Computed values

With GGA-PBEsol, we obtain for delafossite YCuO2 (R-3m) (-1% uniaxial strain along [11-20]) a computed band gap of 2.57 eV. As measured, unstrained YCuO2 (phase not stated) has an optical gap of 3.5 eV.
Calculations on cubic KZnF3 (+3% (001) biaxial strain, out-of-plane dimension fixed) with HLE17 yield a computed band gap of 5.99 eV.
With HSE06+D3(BJ), we obtain for CuSiS3 (Pmma, #51) a computed band gap of 0.00 eV.
With B1WC, we obtain for NdSF (Cmme) a computed band gap of 2.21 eV. Experiment gives NdSF (tetragonal, PbFCl type, P4/nmm) an optical gap of 2.6 eV (diffuse reflectance).
With r²SCAN, we obtain for NaCdPO4 (I-4) (-1.5% biaxial strain in the (100) plane) a computed band gap of 3.73 eV.
Calculations on Pb4MgS5 (R-3m) with HSE yield a computed band gap of 0.78 eV.
With LDA, we obtain for CaMg2Sb2 (P-3m1, #164) ((0001) biaxial strain, ε = +1%) a computed band gap of 0.54 eV.
Calculations on KSeO2Br (P21/m) with RS-DDH yield a computed band gap of 2.82 eV.
With r²SCAN, we obtain for Mg2Zn2Se3Te (C2, #5) a computed band gap of 2.37 eV.
Calculations on MgYPdRh (F-43m) (on the lattice of MgYPdAu) with LDA yield a computed band gap of 0.00 eV.
Calculations on Ba3SiO (Imma, #74) with N12-SX yield a computed band gap of 0.28 eV. In experiments on Ba3SiO (orthorhombic inverse perovskite, Pnma), the band gap is 0.62 eV (ceramic, 300 K, diffuse reflectance).
With HSE, we obtain for Nb6WAl (Cmmm) a computed band gap of 0.00 eV.